{"compound": "IrSnSe4", "space_group": "C2/m", "system": "-1.6% biaxial strain in the (100) plane", "method": "r2SCAN+D3(BJ)", "atomic volume [Å³ per atom]": 22.7}
{"compound": "Rb2SeCl4IBr", "space_group": "I4mm", "method": "r²SCAN", "atomic volume [Å³ per atom]": 32.0}
{"compound": "SrCaHf2N4", "space_group": "P4mm", "method": "PBEsol", "atomic volume [Å³ per atom]": 15.9}
{"compound": "NbCuNi6", "space_group": "Cmmm, #65", "method": "r²SCAN", "atomic volume [Å³ per atom]": 11.4}
{"compound": "NiSn", "space_group": "P63/mmc", "system": "+1.5% uniaxial strain along [0001]", "method": "PET-MAD-S 1.6 (machine-learned potential)", "atomic volume [Å³ per atom]": 17.0, "experiment": "unstrained NiSn (P63/mmc): volume 18.18 Å³/atom (diffraction)"}
{"compound": "silver gallium diselenide (AgGaSe2)", "space_group": "R-3m, #166", "method": "r²SCAN", "atomic volume [Å³ per atom]": 20.3, "experiment": "AgGaSe2 (I-42d): volume 24.42 Å³/atom (diffraction)"}
{"compound": "K2AcScSe4", "space_group": "P2/m", "method": "PBEsol", "atomic volume [Å³ per atom]": 29.5}
{"compound": "ordered Ga0.4Al0.6As", "space_group": "Cm, #8", "method": "GFN1-xTB (tight binding)", "atomic volume [Å³ per atom]": 22.6}
{"compound": "beryllia (BeO)", "space_group": "I4/m, #87", "method": "WC", "atomic volume [Å³ per atom]": 8.2, "experiment": "BeO (P63mc): volume 6.90 Å³/atom (diffraction)"}
{"compound": "L12 TiPd3", "system": "+1.5% uniaxial strain along [111]", "method": "LAK", "atomic volume [Å³ per atom]": 15.8, "experiment": "unstrained TiPd3 (Pm-3m): volume 13.94 Å³/atom (diffraction)"}
{"compound": "NbPd2", "space_group": "Immm, #71", "system": "at 2 GPa", "method": "TM", "atomic volume [Å³ per atom]": 15.3}
{"compound": "Zr6Zn2P", "space_group": "P-62m, #189", "method": "r²SCAN", "atomic volume [Å³ per atom]": 19.9}
{"compound": "ordered Mg0.5Hg0.5Te", "space_group": "P3m1, #156", "method": "PET-OMAD-S (machine-learned potential)", "atomic volume [Å³ per atom]": 34.0}
{"compound": "MoPt2-type VPt2", "method": "HSE06", "atomic volume [Å³ per atom]": 14.2, "experiment": "volume 14.39 Å³/atom (diffraction)"}
{"compound": "CaAuZn2Si", "space_group": "I4mm, #107", "method": "PBEsol", "atomic volume [Å³ per atom]": 18.3}
{"compound": "Ca4TeSeF4", "space_group": "Cmmm, #65", "system": "+3% biaxial strain in the (001) plane", "method": "r²SCAN", "atomic volume [Å³ per atom]": 19.2}
{"compound": "ordered Hf0.75Zr0.25", "space_group": "Cmmm, #65", "method": "PET-OMat-S (machine-learned potential)", "atomic volume [Å³ per atom]": 22.6}
{"compound": "NaLiZnSnSe4", "space_group": "Pc, #7", "method": "HSE06", "atomic volume [Å³ per atom]": 27.3}
{"compound": "Mn2IrSn", "space_group": "F-43m, #216", "method": "r²SCAN", "remark": "not the ground state", "atomic volume [Å³ per atom]": 16.1}
{"compound": "LiGaSiSe4", "space_group": "I-4, #82", "method": "PBEsol", "atomic volume [Å³ per atom]": 24.2}
{"compound": "LaRh2B2C", "space_group": "I4/mmm, #139", "method": "r2SCAN-L", "atomic volume [Å³ per atom]": 13.1}
{"compound": "ordered In0.75Al0.25P0.75As0.25", "space_group": "Amm2, #38", "method": "HSE06", "atomic volume [Å³ per atom]": 24.9}
{"compound": "ordered In0.25Ga0.25Al0.5N", "space_group": "I-4, #82", "system": "-1.5% biaxial strain in the (001) plane", "method": "CHGNet 0.3.0 (machine-learned potential)", "atomic volume [Å³ per atom]": 12.0}
{"compound": "CuGa3As2Te2", "space_group": "P-4m2", "system": "-0.5% biaxial strain in the (110) plane", "method": "PBEsol", "atomic volume [Å³ per atom]": 24.6}